Calculated properties

compound; space group; case; functional; remark; result; expt.
elemental nitrogen; No. 194; -; LDA; without LO-TO splitting; highest Γ-point phonon frequency 2290 cm-1; N2 (Pa-3): highest zone-centre phonon = 2328 cm⁻¹ (Raman)
aluminium sulphide; No. 60; -; HSE06; -; "ρ 2.986 g/cm^3; mean nearest-neighbour distance 2.363 angstrom; unit-cell edge length a 8.819 angstrom; unit cell dimension b 6.073 angstrom; lattice parameter c 6.235 angstrom; average nearest-neighbor distance at the 6-coordinate Al site 2.425 angstrom"; Al2S3 (wurtzite): density = 2550 kg/m³
AsZr2; No. 139; +1% [001] uniaxial strain; PET-OMAD-S (machine-learned potential); -; cell volume per atom 19.3 A^3/atom; -
As3Au2Ba3Pt; No. 155; -; PBEsol; -; "density of states N(E) averaged over approximately E_F ± 0.4 eV 0.269 states/eV per atom; G_H 31.99 GPa; polycrystalline Young's modulus (Hill) 82.23 GPa; largest normal-mode wavenumber at the simulation cell's Brillouin-zone center 207.8 cm-1; ΔE_mix vs. P-6m2 BaAuAs and P-6m2 BaPtAs -11.57 meV atom⁻¹; Poisson's ratio (Voigt–Reuss–Hill average) 0.285"; -
Au6Cu2Zn; No. 2; -; PBEsol+D3(BJ); doubtful: it includes the strain energy of another functional's geometry; formation energy per atom -0.09 eV atom⁻¹; -
boron monoselenide; No. 166; -; rev-vdW-DF2; -; calculated energy gap 1.81 eV; -
YZn5; No. 191; -; PBEsol; -; resistivity ρ at 300 K 18.7 uOhm cm; -
Mg4SSeTe2; No. 6; -; HISS; -; conduction-band effective mass 0.25 m_e; -